Calculated properties

formula	space group	case	functional	remark	result	expt.
Heusler ScPd2In	Fm-3m, #225	Ni substituting for Pd (Ni_Pd), 1 in 16	r²SCAN	-	density of states within about 0.4 eV of the Fermi energy 0.502 states/eV per atom	-
TlTaSe3	Pnma	(001) surface, 22.1 Å film	r²SCAN	-	ionization potential 5.3 eV	-
Cr3Si-type Mo3Pt	-	-	GGA-PBEsol	-	volume 15 Å3/atom	volume 15.50 Å³/atom (diffraction)
Hf7C3	R-3m, #166	Sc substituting for Hf (Sc_Hf) (site 2 of 4), 1 in 28	MS-B86bl	doubtful: it includes the strain energy of another functional's geometry	energy of substitution 0.9 eV	-
ilmenite-type zinc metasilicate	-	-	GGA-PBEsol	-	ΔE_f -2.3 eV/atom	ZnSiO3 (phase not stated): formation enthalpy -294.6 kcal/mol (298 K)
brownmillerite Sr2In2O5	Ima2, #46	Ti substituting for In (Ti_In) (6-fold site), 1 in 8	HSE06	doubtful: it includes the strain energy of another functional's geometry	energy of substitution -4.1 eV	-
BeZn3Se4	P-43m, #215	As substituting for Se (As_Se), 1 in 16	r²SCAN	-	theoretical largest energy gap near the Fermi level 2.257 eV; theoretical HOMO-LUMO gap 0.000 eV	-
Ir2Co	-	(110)-oriented film, about 9 Å thick ({100} on the underlying cubic axes), with Rh for the outermost Co	MGGAC	-	density of states within about 0.2 eV of the Fermi energy 0.990 states/eV per atom; spin polarisation in the vicinity of the Fermi level -5.50 %; largest single-site spin moment (m_max) 2.078 Bohr magnetons	-